* AuGa₄AlSb₆ (P3m1, No. 156): r²SCAN volume 29 Å³/atom
* ordered Hf₀.₅Zr₀.₅PtGa₂ (Amm2, No. 38), P = 8 GPa: r²SCAN volume 16 Å³/atom
* Al3Cu2Ni (Imma): EAM (force field) volume 17 Å³/atom
* HfAuCu₄ (F4̄3m, No. 216), P = 8 GPa: r²SCAN volume 13 Å³/atom
* SrTiPt₂Ga (I4̄m2, No. 119): GGA-PBEsol volume 20 Å³/atom
* ordered Hf₀.₅Zr₀.₅Se₁.₅Te₀.₅ (P3m1, No. 156), (0001) plane strained biaxially by +1%: optPBE-vdW volume 28 Å³/atom
* PtCo2NiGe2 (Pmm2): GGA-PBEsol volume 13 Å³/atom
* La₂O₃ (lanthanum oxide) (P3̄m1, No. 164), P = 8 GPa: PET-OMat-S (machine-learned potential) volume 16 Å³/atom; vs experiment: La2O3 (Ia-3) at ambient pressure: volume = 18.62 Å³/atom (diffraction)
* LiGaGe (F-43m): r²SCAN+D3(BJ) volume 17 Å³/atom; vs experiment: LiGaGe (P63mc): volume = 17.07 Å³/atom (diffraction)
* Au₂B (Pnnm, No. 58): GGA-PBEsol volume 15 Å³/atom
* HfPtS₄ (P3̄m1, No. 164), (0001) plane strained biaxially by +1%: optB88-vdW volume 21 Å³/atom
* GaAl3N2P2 (P3m1): GGA-PBEsol volume 15 Å³/atom